crystal; space group; case; functional; remark; result; observed
trigonal Al₂Nb₃Ti₃C₄; P3̄m1; -; SevenNet-l3i5 (machine-learned potential); without LO-TO splitting; top zone-centre optical mode 662 cm^-1; -
spinel Ti₂MgO₄; -; -1.6% biaxial strain in the (001) plane; GFN1-xTB (tight binding); -; "average DOS within approximately ±0.4 eV of the Fermi level 0.936 states/eV per atom; strain energy per atom 1.063 meV/atom; average of the two in-plane principal stresses (tension taken as positive) -1.456 GPa"; -
tetragonal Li₂NaF₃; I4/mmm; +2% uniaxial strain along [001]; SevenNet-l3i5 (machine-learned potential); -; "strain energy per atom 0.980 meV/atom; uniaxial stress (tension positive) 1.472 GPa"; -
antimony tritelluride; -; 2D form; HSE06; -; valence band maximum below the vacuum level 5.3 eV; -
orthorhombic AlGaInAs₃; Pmn2₁; -; PBEsol; doubtful: it includes the strain energy of another functional's geometry; energy relative to the Cm ordering with 71% unlike pairs -1.648 meV/atom; -
orthorhombic AlGaCu; Fmmm; -; LDA; -; min. optical phonon freq. at Γ (imag. as negative) 93.05 cm^-1; -
cubic FeBaO₃; Pm3̄m; spins ferromagnetic; WC; -; net magnetization 0.7 μB per atom; FeBaO3 (cubic perovskite, Pm-3m): saturation moment per atom = 0.7 μB (powder, in a saturating field, magnetisation)
Sc2SeTe2; R-3m; -; LDA; -; bulk elastic modulus 41 GPa; -
tetragonal titanyl fluoride; P4/mmm; at 3 GPa; LDA; -; "unit-cell parameter a 3.828 Å; c-axis lattice parameter 3.629 Å; theoretical density 3.181 g/cm³; average nearest-neighbor distance ⟨dNN⟩ 1.864 Å"; TiOF2 (cubic, Pm-3m) at ambient pressure: density = 3.09 g/cm³ (X-ray diffraction)
Hf3TiN4; Pm-3m; -; WC; -; average DOS within approximately ±0.2 eV of the Fermi level 0.360 states/eV per atom; -
monoclinic In₂CuAuO₄; C2/m; -0.8% uniaxial strain along [100]; vdW-DF; doubtful; hole eff. mass (directional harmonic avg.) 0.953 m₀; -
tetragonal barium manganese arsenide; I4/mmm; -; PBEsol; -; net magnetization 0.0 μB per atom; -
monoclinic GeSiN₂O; Cc; +3% biaxial strain in the (010) plane, other dimensions held; LDA; -; electron band mass 0.44 m₀; -
K4SbNiO5; Cm; -; PBE+U; -; average volume per atom 23 Å³ per atom; -
rhombohedral Al₂GaScO₆; R3; -; PBE; doubtful; hole eff. mass (directional harmonic avg.) 1.108 m₀; -
rhombohedral Al₃CuAg; R3m; -; MACE-MPA-0 (machine-learned potential); -; "G_VRH 28.85 GPa; isotropic Young's modulus in the Voigt–Reuss–Hill (VRH) scheme 77.96 GPa; C11 120.5 GPa; C12 70.31 GPa; C13 67.55 GPa; C33 135.2 GPa"; -
hexagonal cupric telluride; P6₃/mmc; -; revPBE; -; average volume per atom 27 Å³ per atom; CuTe (Pmmn): volume = 21.37 Å³/atom (diffraction)
rhombohedral RuAl₂BaO₆; R32; -; PBEsol; -; average volume per atom 11 Å³ per atom; -
trigonal zinc germanium dinitride; P3m1; -; revPBE; -; total-energy difference E − E_Ima2 -214.7 meV/atom; -
indium trichloride; -; 2D form; GLLB-SC; -; electron band mass 1.00 m₀; -
trigonal Al₃P₂As; P3m1; +1.5% uniaxial strain along [1-100], other dimensions held; PET-OMAD-S (machine-learned potential); -; "strain energy per atom 1.997 meV/atom; uniaxial stress (tension positive) 1.978 GPa"; -
In3PAsSb; Imm2; -; MACE-MPA-0 (machine-learned potential); -; "G_VRH 20.50 GPa; isotropic Young's modulus in the Voigt–Reuss–Hill (VRH) scheme 54.29 GPa; Hill-averaged Poisson ratio 0.324; estimated Vickers hardness (empirical correlation) 3.096 GPa; longitudinal wave velocity of the polycrystalline aggregate 3.904 km s⁻¹; transverse acoustic velocity vT in polycrystalline form 1.992 km s⁻¹"; -
monoclinic Si₄GeC₃; Cm; -1.5% uniaxial strain along [010]; PBE; -; average volume per atom 13 Å³ per atom; -
W2TeO9; Cmmm; -; SCAN; doubtful; electron band mass 0.26 m₀; -